Simulation summary

formula, symmetry, system, theory, remark, result, experiment
rhombohedral IrCo, R-3m, (0001) in-plane biaxial strain of -0.75%, PBE, not the ground state, N(E) within ~0.2 eV of EF 1.423 states/eV per atom; mean magnitude of the group velocity on the Fermi surface 3.817 10⁵ m/s; spin polarisation of the electronic states near the Fermi level -12.01 %; largest local spin magnetic moment μ_spin 1.544 μ_B; elastic strain energy 3.019 meV atom⁻¹; mean in-plane stress (negative in compression) -4.947 GPa, -
rhombohedral barium titanate, -, under uniaxial strain of +1% in the [0001] direction, GW (G0W0 from LDA), -, calculated Eg 4.44 eV, "unstrained BaTiO3 (perovskite, P4mm): band gap = 3.3 eV (approximate)"
trigonal Cd3PbS3Se, P3m1, -, r²SCAN, -, electron band mass 0.31 m_e, -
trigonal YTiZr2, P3m1, "-1.5% biaxial strain in (0001), no Poisson relaxation", PBE, -, N(E) within ~0.4 eV of EF 1.280 states/eV per atom; elastic strain energy 5.621 meV atom⁻¹; mean in-plane stress (negative in compression) -2.656 GPa, -
orthorhombic MoAl, Cmmm, -, PBEsol, -, volume per atom 14.9 Å3/atom, -
trigonal Mo2SSe3, P3m1, -, HSE06@PBE, -, calculated Eg^dir 1.737 eV, -
tetragonal lead zirconate, P4mm, (001) in-plane biaxial strain of +1%, PET-MAD-S 1.6 (machine-learned potential), -, volume per atom 14.7 Å3/atom, "unstrained PbZrO3 (Pbam): volume = 14.25 Å³/atom (300 K, diffraction)"
HfWS2Se2, -, nanosheet, PET-OMat-S (machine-learned potential), -, formation enthalpy -0.90 eV atom⁻¹, -